YCo3 (space group No. 166), [0001] axis strained uniaxially by +2.4%
functional: vdW-DF-cx
density of states N(E) averaged over approximately E_F ± 0.4 eV: 1.357 states/eV per atom
DOS spin polarization near E_F: -53.94 %
maximum atom-resolved spin moment: 1.353 Bohr magnetons
measured: unstrained YCo3 (R-3m): ordered moment 0.4 μB (single crystal, for Co, polarised neutron diffraction)

Ni8AuCoSn2 (space group No. 156)
functional: DFT-LDA
density of states N(E) averaged over approximately E_F ± 0.4 eV: 1.190 states/eV per atom
DOS spin polarization near E_F: -25.39 %
maximum atom-resolved spin moment: 1.403 Bohr magnetons

ReCu2Zn (space group No. 123)
functional: HSE12s
density of states N(E) averaged over approximately E_F ± 0.4 eV: 0.317 states/eV per atom

PdRu6Sn4 (space group No. 156), under 6 GPa pressure
functional: DFT-LDA
density of states N(E) averaged over approximately E_F ± 0.4 eV: 0.979 states/eV per atom
maximum atom-resolved spin moment: 0.000 Bohr magnetons

CrIn2Se2S2 (space group No. 74), spin-restricted
functional: DFT-LDA
density of states N(E) averaged over approximately E_F ± 0.4 eV: 0.849 states/eV per atom

ZrFe4Al8 (space group No. 139), under 5 GPa pressure
functional: r2SCAN+rVV10
density of states N(E) averaged over approximately E_F ± 0.4 eV: 0.424 states/eV per atom
DOS spin polarization near E_F: -23.93 %
maximum atom-resolved spin moment: 1.778 Bohr magnetons

Pd3NiAu2 (space group No. 123), alternating spin-up and spin-down (001) planes
functional: BLYP
density of states N(E) averaged over approximately E_F ± 0.4 eV: 0.911 states/eV per atom
maximum atom-resolved spin moment: 0.829 Bohr magnetons

Ti4Mn2Ir4NiPtAl4 (space group No. 121)
functional: HSE06 hybrid DFT
density of states N(E) averaged over approximately E_F ± 0.4 eV: 0.180 states/eV per atom

Sr3W2N6 (space group No. 139), in the Ca3W2N6 lattice
functional: r2SCAN meta-GGA
density of states N(E) averaged over approximately E_F ± 0.4 eV: 0.084 states/eV per atom

Mn2VGa3 (space group No. 123)
functional: r2SCAN meta-GGA
density of states N(E) averaged over approximately E_F ± 0.4 eV: 0.537 states/eV per atom
maximum atom-resolved spin moment: 3.266 Bohr magnetons

Sr4Ni3PtIn4 (space group No. 6)
functional: DFT-LDA
density of states N(E) averaged over approximately E_F ± 0.4 eV: 0.646 states/eV per atom

C2H4Sb4 (space group No. 14), biaxial ε_∥ = -2%, (010) plane
functional: rVV10
density of states N(E) averaged over approximately E_F ± 0.4 eV: 0.168 states/eV per atom
E_strain: 2.504 meV/atom
avg. in-plane stress (+ = tension): -1.107 GPa

V2Mn2FeAl (space group No. 63), in the Nb2Mn2FeAl lattice
functional: r2SCAN meta-GGA
remark: doubtful
density of states N(E) averaged over approximately E_F ± 0.4 eV: 0.826 states/eV per atom
DOS spin polarization near E_F: -18.88 %
maximum atom-resolved spin moment: 2.654 Bohr magnetons

Zr8Fe2InGa5 (space group No. 139)
functional: DFT (PBEsol)
density of states N(E) averaged over approximately E_F ± 0.4 eV: 0.739 states/eV per atom

TaNb6WC4 (space group P3m1), at 8 GPa
functional: HSE06 hybrid DFT
density of states N(E) averaged over approximately E_F ± 0.4 eV: 0.278 states/eV per atom

BaLa2CuS5 (space group No. 140)
functional: DFT (PBEsol)
density of states N(E) averaged over approximately E_F ± 0.4 eV: 0.522 states/eV per atom